formula & symmetry & method & calculated E$_{gap}$ [eV] & expt. \\
\hline
sarcopside-type Ni$_3$(PO$_4$)$_2$ & - & r2SCAN+U & 3.91 & band gap = 4.74 eV (powder, diffuse reflectance) \\
Li$_{12}$O$_5$(O$_2$) & Cmmm, No. 65 & HSE06 & 5.81 & - \\
VFe$_3$ & Immm, No. 71 & r2SCAN & 0.00 & - \\
BaLu$_2$F$_8$ & C2/m, No. 12 & HSE06 & 9.39 & - \\
LiBeCl3 & C2/m & r2SCAN0 & 8.76 & - \\
Mg$_2$RuH$_6$ & Fm$\bar{3}$m, No. 225 & HSE06 & 4.53 & - \\
RbScF$_4$ & Cmcm, No. 63 & r2SCAN+rVV10 & 6.92 & - \\
La2MgSi2 & P4/mbm & r2SCAN & 0.00 & - \\
PbSe & P63/mmc & r2SCAN+rVV10 & 1.43 & PbSe (phase not stated): band gap = 0.27 eV (300 K, at L point) \\
Rb$_2$Hg$_3$Se$_4$ & Ibam, No. 72 & DD-RSH-CAM with spin-orbit coupling & 2.63 & - \\
RbCu$_2$VS$_4$ & Ama2, No. 40 & r2SCAN & 1.28 & band gap = 1.45 eV (optical measurement) \\
VSbO$_4$ & I4$_1$md, No. 109 & HSE06 & 1.70 & - \\
tetragonal Sr$_2$ZnMoO$_6$ & - & r2SCANh & 3.40 & band gap = 2.7 eV (powder, diffuse reflectance) \\
LiBeAs & R3m, No. 160 & r2SCAN & 1.45 & - \\
Ca(O$_2$)$_2$ & Cmmm, No. 65 & r2SCAN & 0.76 & - \\
BaMg$_5$Bi$_4$ & P$\bar{3}$m1, No. 164 & HSE06 & 0.58 & - \\